Computed values

Calculations on the (001) surface of pyrite-type HAlO₂ (film 11.9 angstroms in thickness) with HSE06@PBE yield a computed bandgap energy of 6.03 eV. Calculations on tetragonal lanthanum vanadate with PBEsol yield a computed bandgap energy of 3.00 eV. Experiment gives LaVO4 (monoclinic monazite, P21/c) a band gap of 3.5 eV (powder).